{"compound": "CaRu2O5", "space_group": "C2/c, no. 15", "method": "r²SCAN", "maximum on-site magnetic moment [Bohr magnetons]": 0.53, "magnetisation μ0M [T]": 0.00, "energetic preference for ferromagnetism over the lowest-lying alternative ordering [meV per magnetic atom]": -10}
{"compound": "Cu3ZnSi4O12", "space_group": "Pmn21, no. 31", "method": "r²SCAN+U", "remark": "the magnetic order is undecided", "maximum on-site magnetic moment [Bohr magnetons]": 0.74, "magnetisation μ0M [T]": 0.05, "energetic preference for ferromagnetism over the lowest-lying alternative ordering [meV per magnetic atom]": -1}
{"compound": "RbN", "space_group": "P4/nmm, no. 129", "method": "r²SCAN", "maximum on-site magnetic moment [Bohr magnetons]": 0.15, "magnetisation μ0M [T]": 0.00, "unsigned degree of spin polarisation at EF [%]": 0.00}
{"compound": "HfNbCu2", "space_group": "P3m1, no. 156", "method": "r²SCAN", "maximum on-site magnetic moment [Bohr magnetons]": 0.56, "magnetisation μ0M [T]": 0.00, "unsigned degree of spin polarisation at EF [%]": 0.00, "energetic preference for ferromagnetism over the lowest-lying alternative ordering [meV per magnetic atom]": -7}
{"compound": "LiNbFeGa", "space_group": "F-43m, no. 216", "method": "GGA-PBEsol", "maximum on-site magnetic moment [Bohr magnetons]": 0.90, "magnetisation μ0M [T]": 0.20, "unsigned degree of spin polarisation at EF [%]": 39, "energetic preference for ferromagnetism over the lowest-lying alternative ordering [meV per magnetic atom]": 9}
{"compound": "Mn3CoP3", "space_group": "Pnma, no. 62", "method": "r²SCAN+rVV10", "maximum on-site magnetic moment [Bohr magnetons]": 3.41, "magnetisation μ0M [T]": 0.00, "unsigned degree of spin polarisation at EF [%]": 0.00, "energetic preference for ferromagnetism over the lowest-lying alternative ordering [meV per magnetic atom]": -56}
{"compound": "Li2CoPt6Ga3", "space_group": "I4/mmm", "method": "r²SCAN", "maximum on-site magnetic moment [Bohr magnetons]": 2.08, "magnetisation μ0M [T]": 0.17, "unsigned degree of spin polarisation at EF [%]": 21, "energetic preference for ferromagnetism over the lowest-lying alternative ordering [meV per magnetic atom]": 39}
{"compound": "monoclinic bismuth chromite", "method": "r²SCAN+U", "maximum on-site magnetic moment [Bohr magnetons]": 2.42, "magnetisation μ0M [T]": 0.00, "energetic preference for ferromagnetism over the lowest-lying alternative ordering [meV per magnetic atom]": -25, "experiment": "ordered moment = 2.55 μB (monoclinic distorted perovskite, powder, for Cr, neutron diffraction), saturation moment per atom = 0.01 μB (in a saturating field, approximate weak net moment of antiferromagnet, below 120 K)"}
{"compound": "manganese(II) phosphide (Mn3P2)", "space_group": "Cmcm, no. 63", "method": "r²SCAN+rVV10", "maximum on-site magnetic moment [Bohr magnetons]": 3.58, "magnetisation μ0M [T]": 0.00, "unsigned degree of spin polarisation at EF [%]": 0.00}
{"compound": "BaGdO", "space_group": "P4/nmm, no. 129", "method": "r²SCAN", "remark": "the magnetic order is undecided", "maximum on-site magnetic moment [Bohr magnetons]": 6.94, "magnetisation μ0M [T]": 0.00, "unsigned degree of spin polarisation at EF [%]": 0.00, "energetic preference for ferromagnetism over the lowest-lying alternative ordering [meV per magnetic atom]": -13}
{"compound": "Zr3Ti3Cr6Ge5Si", "space_group": "P-62m, no. 189", "method": "r²SCAN", "maximum on-site magnetic moment [Bohr magnetons]": 2.34, "magnetisation μ0M [T]": 0.45, "unsigned degree of spin polarisation at EF [%]": 13, "energetic preference for ferromagnetism over the lowest-lying alternative ordering [meV per magnetic atom]": 109}
{"compound": "BiRu2O5", "space_group": "P21, no. 4", "method": "r²SCAN+rVV10", "maximum on-site magnetic moment [Bohr magnetons]": 0.36, "magnetisation μ0M [T]": 0.01, "unsigned degree of spin polarisation at EF [%]": 2}